Simulation summary

Sr2CrOsO6 (space group R-3) was studied in r²SCAN+U, where its maximum local magnetic moment equals 2.28 μB, its magnetisation μ$_{0M}$ equals 0.00 T and its FM stabilisation energy against the most favourable competing order equals -230 meV per magnetic atom. In experiments on Sr2CrOsO6 (R-3), the ordered moment is 2.03 μB (for Cr, give or take 0.3, at 2 K, by neutron diffraction, on a powder) and the saturation moment per atom is 0.022 μB (polycrystal, 4.5 K, vibrating-sample magnetometry up to 35 T). Within r²SCAN, KAgBr$_3$ (space group Pnma) is found to have a theoretical density of 4.21 g/cm3, an E$_{hull}$ (compound itself excluded from the hull) of -33 meV atom⁻¹, a cohesive energy (E$_{coh}$) of 2.57 eV atom⁻¹ and a density of states at the Fermi level of 0.22 per eV per atom. BaLu$_2$MgO$_5$ (space group Immm) was studied in G0W0 from r²SCAN, where its lowest direct r2SCAN+G0W0 bandgap equals 4.94 eV and its offset of the smallest direct gap above the band gap in G0W0 starting from r2SCAN equals 0.00 eV. Within r²SCAN, Cs$_2$PbCuF$_6$ (space group I4/mmm) is found to have a ΔH$_f$ of -2.5 eV atom⁻¹. Sc$_3$BeC (space group Pm-3m) was studied in r²SCAN, where its elastic shear modulus equals 73 GPa and its elastic modulus (E) equals 176 GPa. Within r²SCAN, YbCuAs (space group P-62m) is found to have a ΔH$_f$ of -0.9 eV atom⁻¹. CaEuNH (space group R-3m) was studied in BEEF-vdW, where its volume per atom equals 17 Å^3/atom. RbBaGdH6 (space group P21) was studied in r²SCAN, where its volume per atom equals 16 Å^3/atom. Within r²SCAN, Zr5OsC3 (space group P4/nmm) is found to have a theoretical density of 8.17 g/cm3, an E$_{hull}$ (compound itself excluded from the hull) of 45 meV atom⁻¹, a cohesive energy (E$_{coh}$) of 7.42 eV atom⁻¹ and a density of states at the Fermi level of 0.37 per eV per atom. YZnGa (space group P6$_3$/mmc) was studied in r²SCAN, where its magnetization M equals 0.0 μB/atom. Within HSE, cesium hexafluoroantimonate (CsSbF$_6$) (space group P6$_3$/mmc) is found to have a volume per atom of 30 Å^3/atom. Experiment gives CsSbF6 (R-3) a volume of 18.62 Å³/atom (diffraction). Within r²SCAN, Ta$_6$Fe$_2$Ni (space group I4/mcm) is found to have a volume per atom of 16 Å^3/atom. BaAl2O4 (space group P6322) was studied in r²SCAN, where its ΔH$_f$ equals -3.3 eV atom⁻¹. As measured, BaAl2O4 (P63) has a formation enthalpy of -2324 kJ/mol (298 K, Kubaschewski's thermochemical tables). Ta$_6$SnGe (space group Pm-3) (no spin) was studied in r²SCAN, where its ΔH$_f$ equals -0.1 eV atom⁻¹. silver(I) phosphate (Ag$_3$PO$_4$) (space group R3m) was studied in r²SCAN, where its volume per atom equals 14 Å^3/atom. Experiment gives Ag3PO4 (P-43n) a volume of 13.68 Å³/atom (diffraction). CsLiCl$_2$ (space group I-4m2) was studied in r²SCAN+rVV10, where its theoretical density equals 3.24 g/cm3 and its cohesive energy (E$_{coh}$) equals 3.45 eV atom⁻¹. Within GGA-PBE, 2H-zinc(II) sulfide is found to have a theoretical density of 4.01 g/cm3, an E$_{hull}$ (compound itself excluded from the hull) of 3 meV atom⁻¹ and a cohesive energy (E$_{coh}$) of 2.90 eV atom⁻¹. Experiment gives it a density of 4.09 g/cm³ (wurtzite 2H, X-ray density). Experiment gives ZnS (phase not stated) a cohesive energy of 3.18 eV per atom (heats of formation). KCr$_2$SbO$_6$ (space group P6$_3$22) was studied in r²SCAN, where its volume per atom equals 14 Å^3/atom. Within GGA-PBE, PbSi2O5 (space group Pmn21) is found to have a magnetization M of 0.0 μB/atom. LiMn2AsO6 (space group R3) was studied in r²SCAN+U, where its theoretical density equals 5.07 g/cm3. Within r²SCAN+rVV10, LiCu3Se3 (space group Pmmn) is found to have a volume per atom of 19 Å^3/atom. LiFe(SO$_4$)F$_2$ (space group P-1) was studied in r²SCAN+U, where its volume per atom equals 13 Å^3/atom. Within HSE, Ag$_2$TeI$_6$ (space group Fdd2) is found to have a calculated bandgap energy of 2.1 eV. LiSrP (space group P63/mmc) was studied in HSEsol, where its volume per atom equals 22 Å^3/atom. Within r²SCAN+U, RbCuMnF$_6$ (space group I-4m2) is found to have a theoretical density of 4.00 g/cm3 and an E$_{hull}$ (compound itself excluded from the hull) of 38 meV atom⁻¹. YHf$_2$NbO$_8$ (space group Cm) was studied in r²SCAN, where its calculated direct gap E$_g$^dir equals 3.95 eV. AgSnSe2 (space group R-3m) was studied in r²SCAN+rVV10, where its magnetization M equals 0.0 μB/atom. Lu(SO$_4$)(OH) (space group Pnma) was studied in r²SCAN, where its ΔH$_f$ equals -2.2 eV atom⁻¹. NpIr$_2$Ge$_2$ (space group I4/mmm) was studied in r²SCAN, where its theoretical density equals 14.13 g/cm3, its cohesive energy (E$_{coh}$) equals 5.99 eV atom⁻¹ and its density of states at the Fermi level equals 0.424 per eV per atom. Within r²SCAN+U+rVV10, CrOBr (space group Pmmn) is found to have a calculated direct gap E$_g$^dir of 1.81 eV. Within GGA-PBE, VMnNi$_2$Sb$_2$ (space group P-4m2) is found to have a calculated bandgap energy of 0.0 eV. Within r²SCAN+rVV10, NaSn$_2$Cl$_5$ (space group I4/mcm) is found to have a theoretical density of 3.57 g/cm3 and a cohesive energy (E$_{coh}$) of 3.23 eV atom⁻¹.